First-principles data

Formula, Symmetry, Theory, Result, measured
SrZn2, P6/mmm, DFT (r2SCAN), volume 25.0 Å³/atom, SrZn2 (Imma): volume 24.28 Å³/atom (diffraction)
Pb4AtBr7, P3m1, r²SCAN+rVV10, mean electron mass 0.53 m_e, -
Ca3BrCl5, Cmmm, r²SCAN+rVV10, mean electron mass 0.92 m_e, -
BaFe2Al9, P6/mmm, DFT (r2SCAN), nearest neighbours (Fe–Al) 2.30 Å; nearest neighbours (Ba–Al) 3.59 Å, -
KTa5O13, Pbcm, r²SCAN shifted to the HSE06 gap, refractive index at 589 nm (along a) 2.10; refractive index at 589 nm (along b) 2.12; refractive index at 589 nm (along c) 2.08, -
BaTh2ZnP4, Cmcm, r²SCAN+rVV10, mean Bader basin volume (Ba) 27.5 Å³; mean Bader basin volume (Th) 22.0 Å³; mean Bader basin volume (Zn) 14.1 Å³; mean Bader basin volume (P) 30.5 Å³, -
NaFe(SO4)F·2H2O, P21/m, r²SCAN+U, mean Bader basin volume (Na) 8.8 Å³; mean Bader basin volume (Fe) 9.6 Å³; mean Bader basin volume (H) 1.8 Å³; mean Bader basin volume (S) 3.6 Å³; mean Bader basin volume (O) 16.0 Å³; mean Bader basin volume (F) 14.8 Å³, -
NiSeO2, C2, r²SCAN+U+rVV10 shifted to the HSE06 gap, refractive index at long wavelengths 2.39; electronic permittivity 5.70; refractive index at 589 nm 2.73; birefringence at long wavelengths 0.251; birefringence at 589 nm 0.447; onset of direct absorption at 1 per μm 2.45 eV, -
C15H14AuCl2NS2, C2/c, r²SCAN+rVV10, "electrons per atom (filled shells, N 2p) 2.8; band centre from the valence band top (filled shells, N 2p) -5.08 eV; electrons per atom (filled shells, H 1s) 0.7; band centre from the valence band top (filled shells, H 1s) -5.04 eV; electrons per atom (filled shells, Au 5d) 9.1; band centre from the valence band top (filled shells, Au 5d) -4.00 eV", -
CoPd2S4, Imma, hybrid DFT (HSE06), computed band gap 0.00 eV, -
Ca2NBr, R-3m, DFT (r2SCAN), shear modulus 40.4 GPa; Young's modulus 99.4 GPa; Poisson ratio 0.23; density 3.55 g/cm³; hydrostatic bulk modulus 60.8 GPa; universal anisotropy index 0.19, -
Rb2UI4F2, C2/m, r²SCAN+U, computed least direct gap 2.12 eV; computed band gap with spin-orbit coupling 1.93 eV, -